Calculated properties

compound, space group, system, method, remark, result, experimental value
RhAl, P3m1, on the lattice of RhCo, DFT-PBE, -, density of electronic states g(E) within roughly 0.2 eV on either side of the Fermi level 0.626 states/eV per atom; mean magnitude of the group velocity on the Fermi surface 5.136 10⁵ m/s, -
trigonal Hf₂CN, P3̄m1, -, DFT-PBEsol, -, density of electronic states g(E) within roughly 0.2 eV on either side of the Fermi level 0.290 states/eV per atom; mean magnitude of the group velocity on the Fermi surface 5.486 10⁵ m/s, -
B1 TiC, -, -, PW91, -, density of electronic states g(E) within roughly 0.2 eV on either side of the Fermi level 0.150 states/eV per atom, -
VAl, P-6m2, +3% biaxial strain in the (0001) plane, WC, -, density of electronic states g(E) within roughly 0.2 eV on either side of the Fermi level 0.741 states/eV per atom; mean magnitude of the group velocity on the Fermi surface 3.582 10⁵ m/s, -
Fe2CoPt, Cmcm, -, DFT-r2SCAN, -, density of electronic states g(E) within roughly 0.2 eV on either side of the Fermi level 0.619 states/eV per atom; DOS spin polarization near EF -59.50 %; highest spin moment of any atom 3.013 Bohr magnetons, -
hexagonal Be₂TaVC₂, P6̄m2, (101̄0) in-plane biaxial strain of -0.75%, DFT-PBE, -, density of electronic states g(E) within roughly 0.2 eV on either side of the Fermi level 0.477 states/eV per atom; strain-induced change in total energy 1.518 meV atom⁻¹; mean in-plane normal stress in the tension-positive convention -3.695 GPa, -
trigonal Ti₂VS₂Se₄, P3m1, +0.75% [11̄00] uniaxial strain, PBE+D3(BJ), -, density of electronic states g(E) within roughly 0.2 eV on either side of the Fermi level 0.357 states/eV per atom; DOS spin polarization near EF 21.56 %; highest spin moment of any atom 1.024 Bohr magnetons; strain-induced change in total energy 0.303 meV atom⁻¹; stress along the uniaxial loading direction (positive for tension) 0.828 GPa, -
tetragonal ZnGa₂, P4/mmm, fixed CuGa₂ cell, DFT (LDA), -, density of electronic states g(E) within roughly 0.2 eV on either side of the Fermi level 0.258 states/eV per atom; mean magnitude of the group velocity on the Fermi surface 13.12 10⁵ m/s, -
orthorhombic HfTaW, Imma, -, DFT-r2SCAN, -, density of electronic states g(E) within roughly 0.2 eV on either side of the Fermi level 1.103 states/eV per atom, -
C15 NaAu₂, -, at 7.5 gigapascals, DFT-PBEsol, doubtful, density of electronic states g(E) within roughly 0.2 eV on either side of the Fermi level 0.214 states/eV per atom, -
tetragonal Sr₂ZrNbO₆, P4/mmm, at 8 gigapascals, LAK, -, density of electronic states g(E) within roughly 0.2 eV on either side of the Fermi level 0.221 states/eV per atom, -
orthorhombic ordered Hf₀.₇₅Ti₀.₂₅C, Pmmm, (001) in-plane biaxial strain of +2%, DFT-PBE, -, density of electronic states g(E) within roughly 0.2 eV on either side of the Fermi level 0.141 states/eV per atom, -
tetragonal ZrNbN₂, P4/mmm, (001) in-plane biaxial strain of +2.4%, PW91, -, density of electronic states g(E) within roughly 0.2 eV on either side of the Fermi level 0.483 states/eV per atom; mean in-plane normal stress in the tension-positive convention 13.07 GPa, -
TiSnSe, P3m1, -, WC, -, density of electronic states g(E) within roughly 0.2 eV on either side of the Fermi level 0.598 states/eV per atom; mean magnitude of the group velocity on the Fermi surface 4.098 10⁵ m/s, -
In3AlAs3Bi, R3m, -, DFT-PBEsol, -, density of electronic states g(E) within roughly 0.2 eV on either side of the Fermi level 0.100 states/eV per atom, -
tetragonal WSeO₆, P4/mmm, fixed WMoO₆ cell, DFT-r2SCAN, -, density of electronic states g(E) within roughly 0.2 eV on either side of the Fermi level 0.498 states/eV per atom, -
TiBiFe2O6, R3, -, DFT-r2SCAN, not the ground state, density of electronic states g(E) within roughly 0.2 eV on either side of the Fermi level 0.471 states/eV per atom; DOS spin polarization near EF -100 %; highest spin moment of any atom 3.915 Bohr magnetons, -
tetragonal Sr₂TiNbO₆, P4/mmm, "ε_biax = +1.6% in the (110) plane, all other strains zero", DFT-PBEsol, -, density of electronic states g(E) within roughly 0.2 eV on either side of the Fermi level 0.217 states/eV per atom; strain-induced change in total energy 8.106 meV atom⁻¹; mean in-plane normal stress in the tension-positive convention 6.632 GPa, -
RuCoCu2, Fm-3m, -, DFT-PBE, -, density of electronic states g(E) within roughly 0.2 eV on either side of the Fermi level 1.061 states/eV per atom; mean magnitude of the group velocity on the Fermi surface 2.530 10⁵ m/s; DOS spin polarization near EF -42.56 %; highest spin moment of any atom 1.773 Bohr magnetons; direction-averaged Drude plasma frequency 4.326 eV; ⟨ρλ⟩ (orientational average) 8.893 10⁻¹⁶ Ω m², -
monoclinic ordered Hf₀.₅Zr₀.₅N, C2/m, -, BLYP, -, density of electronic states g(E) within roughly 0.2 eV on either side of the Fermi level 0.264 states/eV per atom, -
rock-salt ZrN, Fm-3m, -, DFT-PBEsol, -, density of electronic states g(E) within roughly 0.2 eV on either side of the Fermi level 0.327 states/eV per atom; mean magnitude of the group velocity on the Fermi surface 10.32 10⁵ m/s; Hill shear modulus 163.5 GPa; Hill Young's modulus EH 408.6 GPa; second-order elastic constant C11 596.9 GPa; second-order elastic constant C12 109.1 GPa, "shear modulus = 153 GPa (rock salt, average shear modulus), Young's modulus = 500 GPa (cubic), C11 = 471 GPa (295 K, neutron scattering), C12 = 88 GPa (rock salt)"
tetragonal Ca₂Cd₃As₃, P4mm, -, DFT-r2SCAN, doubtful, density of electronic states g(E) within roughly 0.2 eV on either side of the Fermi level 0.315 states/eV per atom, -
tetragonal VMnN, I4̄m2, -, DFT-PBEsol, -, density of electronic states g(E) within roughly 0.2 eV on either side of the Fermi level 0.694 states/eV per atom; DOS spin polarization near EF 8.45 %; highest spin moment of any atom 1.888 Bohr magnetons, -
tetragonal ordered Hf₀.₅Ti₀.₅N, P4/mmm, fixed HfZrN₂ cell, DFT-PBE, -, density of electronic states g(E) within roughly 0.2 eV on either side of the Fermi level 0.494 states/eV per atom; mean magnitude of the group velocity on the Fermi surface 6.321 10⁵ m/s; Hill shear modulus 129.4 GPa; Hill Young's modulus EH 309.8 GPa; second-order elastic constant C11 346.5 GPa; second-order elastic constant C12 81.96 GPa, -
orthorhombic HfNiGe₂Si₂, F222, -, PW91, -, density of electronic states g(E) within roughly 0.2 eV on either side of the Fermi level 0.566 states/eV per atom, -
trigonal In₃NPAs, P3m1, -, DFT-PBEsol, -, density of electronic states g(E) within roughly 0.2 eV on either side of the Fermi level 0.130 states/eV per atom, -
CoPd2NiGe4, Pm, -0.5% biaxial strain in the (001) plane, DFT-PBE, -, density of electronic states g(E) within roughly 0.2 eV on either side of the Fermi level 0.331 states/eV per atom; strain-induced change in total energy 0.515 meV atom⁻¹; mean in-plane normal stress in the tension-positive convention -1.028 GPa, -
orthorhombic Au₂Ga₂SeTe₃, Pmm2, at 4.5 gigapascals, DFT-PBE, doubtful, density of electronic states g(E) within roughly 0.2 eV on either side of the Fermi level 0.383 states/eV per atom, -
cubic AuBr, Fm3̄m, -, DFT-PBE, -, density of electronic states g(E) within roughly 0.2 eV on either side of the Fermi level 0.402 states/eV per atom; mean magnitude of the group velocity on the Fermi surface 4.336 10⁵ m/s, -
rhombohedral PtNiSi₄, R3̄m, at 2.5 gigapascals, LAK, -, density of electronic states g(E) within roughly 0.2 eV on either side of the Fermi level 0.296 states/eV per atom, -
RbC8, P6/mmm, +1% biaxial strain in the (0001) plane, PBE+D3, -, density of electronic states g(E) within roughly 0.2 eV on either side of the Fermi level 0.241 states/eV per atom; mean in-plane normal stress in the tension-positive convention 6.071 GPa, -
rutile CrO₂, P4₂/mnm, -, DFT-PBEsol, -, density of electronic states g(E) within roughly 0.2 eV on either side of the Fermi level 0.258 states/eV per atom; DOS spin polarization near EF 100 %; highest spin moment of any atom 1.717 Bohr magnetons, -